Simulation summary

r2SCAN-L predicts that trigonal Al2MgSi2 (space group P-3m1) has a volume of 18.8 Å³ per atom.

r2SCAN meta-GGA gives tetragonal Ag2BaMg2 (space group I4/mmm) a formation energy per atom of -0.21 eV/atom.

HSE06+D3 gives hexagonal AsClTe (space group P63mc) (-2.4% uniaxial strain along [1-100]) a calculated band-gap energy of 1.85 eV.

DFT-LDA predicts that tetragonal CrIrTa2 (space group P4/mmm) (-1.2% biaxial strain in the (001) plane) has a calculated band-gap energy of 0.00 eV.

DFT (PBEsol) gives orthorhombic AsB4P2Sb (space group Amm2) (remark: without LO-TO splitting) an ω_max(Γ) of 746 1/cm.

GW (G₀W₀@HSE06) gives hexagonal GeSi (space group P-6m2) a calculated lowest direct band-gap energy E_dir of 1.409 eV.

r2SCAN meta-GGA gives YRu2GaSi (space group I4mm) a DOS near EF (about ±0.2 eV) of 0.371 states/eV per atom, an intraband plasma frequency ωp (isotropic average) of 2.303 eV, an ab-plane unscreened plasma frequency of 2.690 eV, a free-carrier plasma energy in the c direction of 1.201 eV, a direction-averaged ρλ of 36.57 10⁻¹⁶ Ω m² and a ρ0λ within the basal plane of 27.35 10⁻¹⁶ Ω m².

r2SCAN+D3(BJ) gives trigonal S3TaTeZr (space group P3m1) (on the lattice of TaMoS3Te) a DOS near EF (about ±0.2 eV) of 0.789 states/eV per atom.

PET-OMat-S (machine-learned potential) gives Cd5ZnS4Te2 (space group P3m1) a wavenumber of the lowest-lying optical phonon at the Brillouin zone centre (negative if imaginary) of 23.54 1/cm.

r2SCAN meta-GGA gives trigonal As2CaCu2 (space group P-3m1) a volume of 19.1 Å³ per atom.

DFT-LDA predicts that Ti2PtLiIn2 (space group P-6m2) has a volume of 16.5 Å³ per atom.

r2SCAN meta-GGA predicts that orthorhombic Mg5Ti3 (space group Pmmm) (on the lattice of Ti3In5) (remark: without LO-TO splitting) has an ω_max(Γ) of 299 1/cm.

r2SCAN meta-GGA predicts that monoclinic Co2P2SSe (space group P21) has a mean interatomic distance between selenium and its 4 nearest neighbouring atoms of 2.330 Å and a mean interatomic distance between sulfur and its 4 nearest neighbouring atoms of 2.278 Å.

DFT (PBEsol) predicts that tetragonal Al2InN3 (space group I-4m2) (+3% uniaxial strain along [110]) has a volume of 12.1 Å³ per atom.

DFT-LDA gives rock-salt GaN (space group Fm-3m) (-2% biaxial strain in the (111) plane) a wavenumber of the lowest-lying optical phonon at the Brillouin zone centre (negative if imaginary) of 285.0 1/cm.

DFT (PBEsol) gives TlK2InCl4 (space group P2/m) a formation energy per atom of -1.43 eV/atom.

rVV10 gives monoclinic SSeSi (space group C2/m) (at 2 GPa) a volume of 23.9 Å³ per atom.

HSE06 hybrid DFT predicts that LaY2LuO6 (space group P3m1) (remark: doubtful) has an electron band mass of 1.37 m_e.

PET-MAD-S 1.6 (machine-learned potential) gives tetragonal AsLaRu2Si (space group I4mm) (at 2 GPa) a volume of 17.8 Å³ per atom.

DFT (PBEsol) gives orthorhombic AgBr3ClRb2 (space group Amm2) a compression modulus of 11 GPa.

r2SCAN meta-GGA predicts that monoclinic F2Mg4O3 (space group C2/m) has a density ρ of 3.277 g/cm^3, an avg. NN distance rNN of 2.037 Å, an a-axis lattice constant of 9.973 Å, a lattice constant b of 2.957 Å, a c lattice constant of 7.469 Å and an angle between the a and c axes of the conventional cell of 122.5 deg.

DFT (PBEsol) gives monoclinic Al2CFe2La2 (space group C2/m) a DOS near EF (about ±0.2 eV) of 0.742 states/eV per atom, a Voigt–Reuss–Hill shear modulus of 32.52 GPa, a Young's modulus (Voigt–Reuss–Hill average) of 85.35 GPa, a VRH Poisson's ratio of 0.312, an aggregate compressional wave velocity VP of 4.471 km/s and a shear sound speed (polycrystalline) of 2.335 km/s.

HSE06 hybrid DFT predicts that tetragonal Al5CoY (space group P4/mmm) (+3% uniaxial strain along [100]) has a volume of 17.3 Å³ per atom.

DFT (PBEsol) gives Ca2PdPt3 (space group R-3m) a compression modulus of 141 GPa.

AM05 predicts that orthorhombic NiRuTaW (space group Pmmm) has a calculated band-gap energy of 0.00 eV.

TASK gives monoclinic BeMn3Se4 (space group Cm) a total magnetic moment per atom of 0.00 μB per atom.

SevenNet-0+D3(BJ) (machine-learned potential) gives orthorhombic antimony selenide (-1% biaxial strain in the (010) plane) (remark: without LO-TO splitting) an ω_max(Γ) of 194 1/cm. In the lab, Sb2Se3 (Pnma) shows a highest zone-centre phonon of 213 cm⁻¹ (at 300 K, by Raman spectroscopy, on a single crystal).

PBEsol0+SOC predicts that monoclinic PbS3SeSn2Zn (space group Cm) has a calculated band-gap energy of 1.79 eV.

PET-OMat-S+D3(BJ) (machine-learned potential) predicts that trigonal potassium bismuth sulfide (space group P-3m1) has a formation energy per atom of -0.90 eV/atom.

WC gives rhombohedral AgBaGaPd (space group R3m) a calculated band-gap energy of 0.00 eV.

r2SCAN+rVV10 gives NbSnSeTe3 (space group P3m1) a density ρ of 6.658 g/cm^3, an avg. NN distance rNN of 2.855 Å, an a-axis lattice constant of 3.655 Å, a c lattice constant of 14.52 Å and a ⟨d⟩ from the Sn site to its 6 NNs of 3.027 Å.

rev-vdW-DF2 gives cubic Br6IrKRb2 (space group Fm-3m) a formation energy per atom of -1.37 eV/atom.